Calculated properties

| Formula | Space group | Case | Functional | Result | experiment |
|---|---|---|---|---|---|
| Ba₄Ru₃O₁₀ | No. 64 | - | r2SCANh | spin magnetic moment of Ru 1.22 Bohr magnetons | ordered moment = 1 μB (for Ru, neutron powder diffraction) |
| NaCl | - | at the r²SCAN equilibrium geometry | G₀W₀@HSE06 | theoretical smallest direct gap 8.82 eV | band gap = 8.75 eV |